Formula, Symmetry, Case, Theory, Remark, Result, measured
(010) Ba3Ga2Ge2 surface, "Immm, orthorhombic", 10.0 Å film, HSEsol, -, calculated band gap Eg 0.00 eV, -
Sr4Ag, R-3m, -, HSE03, -, mean density of states in a window of roughly ±0.4 eV centred on EF 0.954 states/eV per atom, -
RaAs3, "C2/m, monoclinic", -, GGA-PBEsol, -, mean density of states in a window of roughly ±0.4 eV centred on EF 0.158 states/eV per atom, -
SnGe2N4, "I-42d, tetragonal", "neutral nitrogen vacancy, 28-atom cell", r²SCAN, -, total magnetic moment per cell 1 μB; maximum site-projected spin moment 0.092 μB, -
ordered Cd0.5Hg0.25Mg0.125Zn0.125Te, "P1, triclinic", -, r²SCAN, -, volume per atom 34.2 A^3/atom, -
Sr3Gd4O9, "R3, rhombohedral", "neutral strontium vacancy (site 1 of 3), 32-atom cell, from the pure elements", GGA-PBEsol, -, E_f 7.32 eV, -
(100) Cs2MgBr4 surface, "I4/mmm, tetragonal", 8.0 Å film, SCAN+rVV10, -, VBM depth below vacuum 5.54 eV, -
(010) Ti3AuAl2 surface, "Cmmm, orthorhombic", 11.7 Å film, SevenNet-l3i5 (machine-learned potential), -, γ_surf 1.43 J m⁻², -
ordered Cd0.5Hg0.5Ge0.5Si0.5P2, "I-4, tetragonal", -, GGA-PBEsol, -, volume per atom 21.5 A^3/atom, -
Zr4ZnGa, "P4/mcc, tetragonal", -, PET-MAD-S 1.6 (machine-learned potential), -, formation enthalpy -0.40 eV atom⁻¹, -
(100) Cu2GeSeTe2 surface, "Imm2, orthorhombic", 4.2 Å film, GGA-PBEsol, -, γ_surf 0.35 J m⁻², -
ZrSHCl, "R3m, rhombohedral", -, GGA-PBEsol, doubtful: it includes the strain energy of another functional's geometry, formation enthalpy -1.44 eV atom⁻¹, -
Ta2SbO7F, "Cmmm, orthorhombic", -, GGA-PBEsol, -, volume per atom 12.0 A^3/atom, -
Zr5GaSn3, "P6_3/mcm, hexagonal", "aluminum at the tin position, 1 in 12", OFR2, -, mean density of states in a window of roughly ±0.4 eV centred on EF 0.659 states/eV per atom, -
CsRbAuP, "Ama2, orthorhombic", -, HSE, -, calculated Eg^dir 1.515 eV, -
L12 TaIr3, "Pm-3m, cubic", "scandium at the tantalum position, 1 in 8", GGA-PBEsol, -, mean density of states in a window of roughly ±0.4 eV centred on EF 0.474 states/eV per atom, -
CaAgAu3P2, Amm2, -, PET-MAD-S 1.6 (machine-learned potential), -, volume per atom 19.0 A^3/atom, -
antiperovskite La3InO, -, "neutral oxygen vacancy, 40-atom cell, from the pure elements", MACE-MPA-0 (machine-learned potential), -, E_f 6.88 eV, -
Ga4BAs4Sb, "R3m, rhombohedral", "neutral arsenic vacancy (site 1 of 4), 40-atom cell, from the pure elements", r²SCAN, -, E_f 1.84 eV, -
Mg3CdZn2S6, "R3m, rhombohedral", "chlorine at the sulfur position (site 5 of 6), 1 in 18", HSE, doubtful: it includes the strain energy of another functional's geometry, substitution energy 1.41 eV, -
LaFI2, "P6_3/mmc, hexagonal", "sheet, 1 layer", rVV10, doubtful: it includes the strain energy of another functional's geometry, formation enthalpy -2.70 eV atom⁻¹, -
Ba3Se2Po, "P-3m1, trigonal", -, HSE, -, cell length a 4.807 Å; unit-cell parameter c 11.85 Å; ρ_calc 5.454 g cm⁻³; average nearest-neighbor distance 3.377 Å; shortest interatomic distance d_min 3.346 Å, -
ZrPd6In, P4/mmm, "Nb substituting for Zr, 1 in 4", GGA-PBEsol, -, substitution energy 1.33 eV, -
NbRh, "P4/mmm, tetragonal", "palladium at the rhodium position, 25% Pd", HSE12s, -, mean density of states in a window of roughly ±0.4 eV centred on EF 0.673 states/eV per atom, -
delta′-NbN, P63/mmc, "Ba substituting for Nb, 1 in 24", DFT-LDA, -, mean density of states in a window of roughly ±0.4 eV centred on EF 0.262 states/eV per atom, -
Ga3P2As, "P6_3mc, hexagonal", -, TASK, -, calculated widest DOS gap near the Fermi level EF 1.869 eV; calculated occupied-unoccupied gap 1.869 eV, -
Ta2Nb3VN6, "P-6m2, hexagonal", "lead at the niobium position (site 2 of 2), 1 in 12", HSE, -, mean density of states in a window of roughly ±0.4 eV centred on EF 0.204 states/eV per atom, -
BaCuBi, I41md, -, GGA-PBEsol, -, volume per atom 29.5 A^3/atom, BaCuBi (P63/mmc): volume 30.43 Å³/atom (diffraction)
Pt4Cu2Al9, "P-1, triclinic", -, HSE, -, mean density of states in a window of roughly ±0.4 eV centred on EF 0.184 states/eV per atom, -
Ru2Al3, I4/mmm, "Li substituting for Ru, 10% Li", HSE12, -, mean density of states in a window of roughly ±0.4 eV centred on EF 0.182 states/eV per atom, -
RhAg2Zn3, "P4/mmm, tetragonal", -, BEEF-vdW, -, volume per atom 15.9 A^3/atom, -
Y3GaSe6, "Cmc2_1, orthorhombic", -, AM05, -, calculated band gap Eg 1.57 eV, -